DFT results

## ZnLi₂SiSe₂S₂ in C2
PBEsol results
remark: without LO-TO splitting
maximum zone-center phonon frequency (no LO-TO splitting): 494 cm⁻¹

## CdAgNaGeSe₄ in I-4, uniaxially strained by +0.5% along [100]
PET-MAD-S 1.6 (machine-learned potential) results
remark: without LO-TO splitting
maximum zone-center phonon frequency (no LO-TO splitting): 265 cm⁻¹

## SnZnSc₂O₆ in R3
r2SCAN results
remark: without LO-TO splitting
maximum zone-center phonon frequency (no LO-TO splitting): 650 cm⁻¹

## rock salt indium monophosphide in Fm-3m
HSE06 results
remark: without LO-TO splitting
maximum zone-center phonon frequency (no LO-TO splitting): 152 cm⁻¹
experimental value: InP (F-43m): highest zone-centre phonon 304 cm⁻¹ (at room temperature, by Raman scattering, on a single crystal)

## A15 IrTi₃, +3.6% biaxial strain parallel to (001)
r2SCAN results
remark: without LO-TO splitting
maximum zone-center phonon frequency (no LO-TO splitting): 341 cm⁻¹

## Mg₂Ba₃As₄ in C2/m, at 1.5 GPa
SOGGA results
remark: without LO-TO splitting
maximum zone-center phonon frequency (no LO-TO splitting): 279 cm⁻¹

## diindium trioxide (In₂O₃) in C2/m, +3% strain along the [100] axis, no transverse cell relaxation
HSE06 results
remark: without LO-TO splitting
maximum zone-center phonon frequency (no LO-TO splitting): 621 cm⁻¹
experimental value: unstrained In2O3 (cubic bixbyite, Ia-3): highest zone-centre phonon 636.2 cm⁻¹ (single crystal, 10 K, Raman spectroscopy)

## Mn₂SrAs₂ in P-3m1, lattice parameters set to SrMn₂P₂ values
r2SCAN results
remark: doubtful: it relaxed to a cell whose proportions differ from the given one's by over 8%; without LO-TO splitting
maximum zone-center phonon frequency (no LO-TO splitting): 231 cm⁻¹

## BeMg3SeTeS2 in Cm
r2SCAN results
remark: without LO-TO splitting
maximum zone-center phonon frequency (no LO-TO splitting): 486 cm⁻¹

## L12 TiCo3 in Pm-3m
r2SCAN results
remark: doubtful; without LO-TO splitting
maximum zone-center phonon frequency (no LO-TO splitting): 302 cm⁻¹

## 3R-CuLaO₂, -2.4% biaxial strain parallel to (0001)
PET-OMAD-S (machine-learned potential) results
remark: without LO-TO splitting
maximum zone-center phonon frequency (no LO-TO splitting): 644 cm⁻¹
experimental value: unstrained CuLaO2 (3-layer polytype, R-3m): highest zone-centre phonon 652 cm⁻¹ (powder, Raman)

## GaCu₅ in Cmmm, +1% biaxial strain parallel to (001)
r2SCAN results
remark: without LO-TO splitting
maximum zone-center phonon frequency (no LO-TO splitting): 236 cm⁻¹

## Ru₂La₂GeSi in P4mm, at 4 GPa
r2SCAN results
remark: without LO-TO splitting
maximum zone-center phonon frequency (no LO-TO splitting): 352 cm⁻¹

## carbon diselenide (CSe₂) in Cmce, at 6 GPa
LDA results
remark: without LO-TO splitting
maximum zone-center phonon frequency (no LO-TO splitting): 1262 cm⁻¹

## Ag₂SrSe₂ in R-3m
N12 results
remark: without LO-TO splitting
maximum zone-center phonon frequency (no LO-TO splitting): 144 cm⁻¹

## BaCaAg2Te2F2 in P4mm, at 2 GPa
PBEsol results
remark: without LO-TO splitting
maximum zone-center phonon frequency (no LO-TO splitting): 262 cm⁻¹

## cadmium gallium oxide (CdGa₂O₄) in P-42m, +1.2% biaxial strain parallel to (001)
PBEsol results
remark: without LO-TO splitting
maximum zone-center phonon frequency (no LO-TO splitting): 656 cm⁻¹

## MnCrNb₂ in Fm-3m, +2% strain along the [001] axis, no transverse cell relaxation
r2SCAN results
remark: without LO-TO splitting
maximum zone-center phonon frequency (no LO-TO splitting): 262 cm⁻¹

## TiPtCuIn in F-43m, on the lattice of TiNiCuIn
HSE06 results
remark: without LO-TO splitting
maximum zone-center phonon frequency (no LO-TO splitting): 253 cm⁻¹

## Be₄MgS₂Se₃ in R3m
PBEsol results
remark: without LO-TO splitting
maximum zone-center phonon frequency (no LO-TO splitting): 614 cm⁻¹

## AlCu₂Ba in R-3m, uniaxially strained by +2.25% along [0001]
PET-MAD-S 1.6 (machine-learned potential) results
remark: without LO-TO splitting
maximum zone-center phonon frequency (no LO-TO splitting): 307 cm⁻¹

## SnAgF₆ in P-1, +1.5% biaxial strain parallel to (001)
PBEsol results
remark: without LO-TO splitting
maximum zone-center phonon frequency (no LO-TO splitting): 580 cm⁻¹

## CdHgBeS₃ in Imm2
SevenNet-0 (machine-learned potential) results
remark: without LO-TO splitting
maximum zone-center phonon frequency (no LO-TO splitting): 509 cm⁻¹

## ZrPt4Sn in F-43m
BEEF-vdW results
remark: without LO-TO splitting
maximum zone-center phonon frequency (no LO-TO splitting): 247 cm⁻¹